DFT results

Sn2GeSi (Pmm2, #25), ε_[010] = -0.75%, uniaxial by BLYP → near-Fermi-level density of states (DOS, window half-width ≈ 0.2 eV) 0.108 states/eV per atom, strain energy 0.326 meV atom⁻¹, uniaxial normal stress (compression negative) -0.512 GPa
SnPtS3Se (Cm, #8), ε_[001] = +2%, uniaxial by rVV10 → calculated minimum direct band gap 0.931 eV
As2Se3 (R-3m), +2.4% biaxial strain in the (0001) plane by rev-vdW-DF2 → strain energy 8.551 meV atom⁻¹, mean in-plane stress (negative in compression) 2.410 GPa
hexagonal-diamond Ge, ε_[1-100] = +2%, uniaxial by r2SCAN → atomic volume 23.1 Å³ per atom [experiment: unstrained Ge (Fd-3m): volume = 22.64 Å³/atom (298 K, diffraction)]